Calculated properties

[r2SCAN] Fe2Pt4Ni3 (space group C2/m), neutral Ni vacancy (next to 4 Fe and 8 Pt), 36-atom cell: near-Fermi-level density of states (DOS, window half-width ≈ 0.4 eV) = 0.744 states/eV per atom, spin polarization P close to the Fermi level = -57.41 %, total magnetization of the cell = 40.61 Bohr magnetons, maximum spin magnetic moment on a single atom = 3.419 Bohr magnetons
[r²SCAN+rVV10] Pt2Se3 (space group C2/m): near-Fermi-level density of states (DOS, window half-width ≈ 0.4 eV) = 0.270 states/eV per atom
[mBEEF] L21 NbCo2Al: near-Fermi-level density of states (DOS, window half-width ≈ 0.4 eV) = 0.229 states/eV per atom, maximum spin magnetic moment on a single atom = 1.167 Bohr magnetons [observed: ordered moment = 0.67 μB (for Co)]
[rev-vdW-DF2] Ti2WGe2 (space group P4/mbm), neutral H interstitial, 30-atom cell: near-Fermi-level density of states (DOS, window half-width ≈ 0.4 eV) = 0.462 states/eV per atom
[HSE06] Co2Hf3Ge4 (space group C2/m) (remark: doubtful: a missing or small moment may come from starting with too little spin, or none): near-Fermi-level density of states (DOS, window half-width ≈ 0.4 eV) = 0.388 states/eV per atom
[WC] RuRhNi2Cu8 (space group I4/mmm): near-Fermi-level density of states (DOS, window half-width ≈ 0.4 eV) = 0.894 states/eV per atom, spin polarization P close to the Fermi level = -1.61 %, maximum spin magnetic moment on a single atom = 0.558 Bohr magnetons
[r²SCAN+rVV10] HfNi4P2 (space group P42/mnm): near-Fermi-level density of states (DOS, window half-width ≈ 0.4 eV) = 0.643 states/eV per atom
[r2SCAN] Ti2GaC MAX phase (space group P6_3/mmc), Br-on-C substitution, 1 in 8: near-Fermi-level density of states (DOS, window half-width ≈ 0.4 eV) = 0.425 states/eV per atom
[r²SCAN+SOC] CaPd2GeSi (space group I4mm): near-Fermi-level density of states (DOS, window half-width ≈ 0.4 eV) = 0.491 states/eV per atom
[r²SCAN+SOC] Mg4PtSn (space group R-3m), In-on-Mg substitution (10-fold site), 6.25% In (remark: doubtful: the k-mesh, or the interpolation on it, may be too coarse): near-Fermi-level density of states (DOS, window half-width ≈ 0.4 eV) = 0.348 states/eV per atom
[r2SCAN] Ta10Nb3 (space group P-1): near-Fermi-level density of states (DOS, window half-width ≈ 0.4 eV) = 1.285 states/eV per atom
[r2SCAN] TiNb2Ru4Al (space group R-3m): near-Fermi-level density of states (DOS, window half-width ≈ 0.4 eV) = 0.516 states/eV per atom
[LDA] CaScS2 (space group R-3m), neutral Ca vacancy, 28-atom cell: near-Fermi-level density of states (DOS, window half-width ≈ 0.4 eV) = 0.394 states/eV per atom
[r2SCAN] ZrRhZnIn (space group F-43m), W-on-Zr substitution, 1 in 8: near-Fermi-level density of states (DOS, window half-width ≈ 0.4 eV) = 0.248 states/eV per atom
[r²SCAN-L] MgSc2TaN4 (space group P2/m), neutral N vacancy (next to 2 Mg, 3 Sc and 1 Ta), 32-atom cell: near-Fermi-level density of states (DOS, window half-width ≈ 0.4 eV) = 0.195 states/eV per atom
[r²SCAN+D3(BJ)] AgSO4 (space group P-1): near-Fermi-level density of states (DOS, window half-width ≈ 0.4 eV) = 0.316 states/eV per atom
[r²SCAN+SOC] WMo2Al8 (space group C2/m), Ga-on-Al substitution (next to 8 Al, 3 Mo and 1 W), 1 in 24: near-Fermi-level density of states (DOS, window half-width ≈ 0.4 eV) = 0.176 states/eV per atom
[LDA] VAgGa (space group P4/nmm), Ti-on-vanadium substitution, 1 in 8: near-Fermi-level density of states (DOS, window half-width ≈ 0.4 eV) = 0.541 states/eV per atom
[PBEsol] Fe2Bi5O12 (space group P-1), S-on-O substitution (site 3 of 4), 1 in 24 (remark: not the ground state; doubtful: it relaxed to a cell whose proportions differ from the given one's by over 8%): near-Fermi-level density of states (DOS, window half-width ≈ 0.4 eV) = 0.291 states/eV per atom, spin polarization P close to the Fermi level = -28.57 %, total magnetization of the cell = 9.643 Bohr magnetons, maximum spin magnetic moment on a single atom = 1.827 Bohr magnetons
[MS-B86bl] Zr5Al4 (space group P63/mcm), In substituting for Al (13-fold site), 1 in 16: near-Fermi-level density of states (DOS, window half-width ≈ 0.4 eV) = 0.849 states/eV per atom
[r2SCAN] Hf6PtIn2 (space group P-62m), neutral antisite Pt on the In sublattice, 27-atom cell: near-Fermi-level density of states (DOS, window half-width ≈ 0.4 eV) = 0.831 states/eV per atom
[HSE12s] ordered Sn0.375Si0.125Ge0.5 (space group Pmm2), Sb-on-Sn substitution (next to 2 Ge and 2 Sn), 1 in 12: near-Fermi-level density of states (DOS, window half-width ≈ 0.4 eV) = 0.173 states/eV per atom
[rev-vdW-DF2] Pd5Al3 (space group Pbam): near-Fermi-level density of states (DOS, window half-width ≈ 0.4 eV) = 0.335 states/eV per atom
[PBEsol] Ni3N (space group P6_322), S-on-N substitution, 25% S: near-Fermi-level density of states (DOS, window half-width ≈ 0.4 eV) = 0.631 states/eV per atom
[LDA] CaPt3Al2 (space group P6/mmm) (remark: doubtful): near-Fermi-level density of states (DOS, window half-width ≈ 0.4 eV) = 0.260 states/eV per atom
[TM] Zr2Si2TeSe (space group P4mm): near-Fermi-level density of states (DOS, window half-width ≈ 0.4 eV) = 0.195 states/eV per atom
[r2SCAN] Hf4Bi2SbAs (space group P-3m1): near-Fermi-level density of states (DOS, window half-width ≈ 0.4 eV) = 0.320 states/eV per atom
[optB88-vdW] Ca2TiIr3 (space group P6_3/mmc), neutral Ti vacancy, 36-atom cell: near-Fermi-level density of states (DOS, window half-width ≈ 0.4 eV) = 0.690 states/eV per atom
[r²SCAN+SOC] Mg9LaSc2 (space group C2/m), neutral Sc vacancy, 36-atom cell: near-Fermi-level density of states (DOS, window half-width ≈ 0.4 eV) = 0.781 states/eV per atom
[N12-SX] ordered Ge0.125Si0.875 (space group R-3m): near-Fermi-level density of states (DOS, window half-width ≈ 0.4 eV) = 0.382 states/eV per atom
[r2SCAN] Ca2Ag4ZnAl3 (space group P-4m2): near-Fermi-level density of states (DOS, window half-width ≈ 0.4 eV) = 0.483 states/eV per atom
[r2SCAN] La3Rh9B2Ge (space group P-3m1): near-Fermi-level density of states (DOS, window half-width ≈ 0.4 eV) = 0.553 states/eV per atom